Calculated properties

With DFT-LDA, we obtain for Cu4SnPbSe6 (copper tin lead selenide) (No. 8) an atomic volume of 23 Å3/atom.
With r2SCAN+D3(BJ)-ATM+SOC, we obtain for AcAlF6 (actinium aluminum fluoride) (No. 166) (at a pressure of 8 GPa) a theoretical direct gap Eg,dir of 9.079 eV.
Calculations on Ti2Mo2C3 (titanium molybdenum carbide) (No. 12) (biaxial ε∥ = +0.75%, (001) plane) with PET-OMat-S (machine-learned potential) yield a frequency of the lowest Γ-point optical mode (negative values denote imaginary frequencies) of 171.2 cm⁻¹.
Calculations on magnesium metagermanate (MgGeO3) (No. 155) with PET-OMat-S (machine-learned potential) yield an elastic stiffness constant C44 of 88.72 GPa, a Poisson's ratio (Hill) of 0.269, a polycrystalline longitudinal elastic wave velocity vl of 7.791 km s⁻¹, a transverse acoustic velocity vT in polycrystalline form of 4.381 km s⁻¹ and a θD from the mean sound velocity of 673.1 K. Experiment gives MgGeO3 (ilmenite structure, R-3) a longitudinal speed of sound of 7.97 km/s (polycrystal) and a transverse speed of sound of 4.21 km/s (polycrystal).
With r2SCAN meta-GGA, we obtain for WRuCu2 intermetallic (No. 40) an electrical resistivity at 300 K of 41 μΩ-cm.
With HSE06+D3(BJ), we obtain for magnesium metastannate (MgSnO3) (No. 11) (biaxial ε∥ = -3%, (001) plane) an atomic volume of 13 Å3/atom.
With DFT-LDA, we obtain for K2TlCl3 (Immm) an atomic volume of 29 Å3/atom.
With r2SCAN meta-GGA, we obtain for InAl2NP2 (No. 44) (at a pressure of 4 GPa) an atomic volume of 18 Å3/atom.
Calculations on Cd3Zn3S4Se2 (No. 156) with DFT-LDA yield an electron effective mass m* of 0.11 mₑ.
Calculations on LaPtGa3 intermetallic (No. 42) with r2SCAN meta-GGA yield an atomic volume of 20 Å3/atom.
Calculations on W4Mo3 (R-3m) with r2SCAN meta-GGA yield a basal-plane ρe-ph at 300 K of 5.997 μΩ-cm, an e-ph resistivity at 300 K (I ∥ c) of 5.728 μΩ-cm, an electron-phonon mass enhancement parameter λ of 0.317 and an electronic MFP λe (T = 300 K) of 15.38 nm.
With WC, we obtain for Li2SrSiS4 (No. 121) a theoretical band-gap energy of 2.6 eV. When it is measured, the band gap is 3.94 eV (powder, 295 K, diffuse reflectance).
Calculations on Mg4SSe3 (No. 221) (-1% uniaxial strain parallel to [001]) with GGA-PBEsol yield a static dielectric constant of 19.
With r2SCAN meta-GGA, we obtain for Cd3HgSe4 (I-42m) a formation energy per atom of -0.6 eV/atom.
With r2SCAN meta-GGA, we obtain for MgPb3SnSe5 (magnesium lead tin selenide) (No. 160) an atomic volume of 27 Å3/atom.
Calculations on delta-AuSn (No. 194) (+1% uniaxial strain parallel to [11-20]) with r2SCAN meta-GGA (remark: doubtful: the k-mesh, or the interpolation on it, may be too coarse) yield an energy difference ΔE with respect to the unstrained lattice of 0.071 meV per atom and a uniaxial stress (+ tensile, − compressive) of 0.256 GPa.